Within the free ion's multiplets, Mo2EuNaO8 (space group I-4m2) is found to have a μ_eff (free f ion, 300 K) of 3.1 μB. Within r2SCAN+rVV10, MoV2O8 (space group P2_1/m) is found to have a magnetic moment per atom of 0.00 μB/atom. Within DFT-r2SCAN, Zr2Mo3Ge4 (space group P21/c) (no spin) is found to have a ρ_calc of 8.45 g/cm³, a cohesive energy of 5.35 eV per atom and a DOS at the Fermi level of 0.63 per eV per atom. In the lab, TlOH (phase not stated) shows a density of 7.44 g/cm³ (298 K). TlOH (space group R-3m) was studied in rev-vdW-DF2, where its ρ_calc equals 6.82 g/cm³ and its E_hull (compound itself excluded from the hull) equals 36 meV/atom. SiH2Br2 (space group Fdd2) was studied in r2SCAN+rVV10, where its magnetic moment per atom equals 0.00 μB/atom. WLaN3 (space group R3m) was studied in DFT-r2SCAN, where its volume equals 13.1 Å3/atom. In the lab, GaNiU (P-62m) shows a density of 11.6 g/cm³ (300 K). GaNiU (space group P-62m) was studied in DFT-r2SCAN, where its ρ_calc equals 11.70 g/cm³, its E_hull (compound itself excluded from the hull) equals -34 meV/atom, its cohesive energy equals 4.72 eV per atom and its DOS at the Fermi level equals 0.51 per eV per atom. Experiment gives AlNi (Pm-3m) a volume of 11.96 Å³/atom (diffraction). Experiment gives AlNi (Pm-3m) a formation enthalpy of -0.6141 eV/atom (298 K). AlNi (space group P2_13) (compare: structure) was studied in DFT (LDA), where its volume in the local-density approximation equals 11.61 Å3/atom and its E_form calculated within the LDA equals -0.676 eV per atom. Within DFT-r2SCAN, YK5O4 (space group I-42m) is found to have a volume of 21.4 Å3/atom. Within DFT-r2SCAN, SnNa2SeS2 (space group Cc) is found to have a magnetic moment per atom of 0.00 μB/atom. Within DFT-r2SCAN, SnRh2Sc (space group Fm-3m) is found to have a modulus of rigidity of 57 GPa and a Young's modulus of 155 GPa. ZnCd2MgPo4 (space group I-42m) was studied in r2SCAN+rVV10, where its theoretical energy band gap equals 0.41 eV. Ta2NaS4 (space group Pmm2) was studied in DFT-r2SCAN, where its volume equals 20.4 Å3/atom. Within r2SCAN fit to orders, SrCrSb (space group P4/nmm) (transition: Néel) is found to have a mean-field Néel temperature T_N from energy mapping of 1349 K, a Weiss temperature θ from a fit to spin-configuration energies of -1335 K, a spin-wave bandwidth (total-energy mapping method) of 148 meV and a magnon velocity from energy mapping of 43.3 km/s. Cs3Ta2Te6 (space group Cmmm) was studied in DFT-PBE, where its magnetic moment per atom equals 0.00 μB/atom. Within r2SCAN+D4, Sb6Te7Se2 (space group P-3m1) is found to have a theoretical energy band gap of 0.00 eV.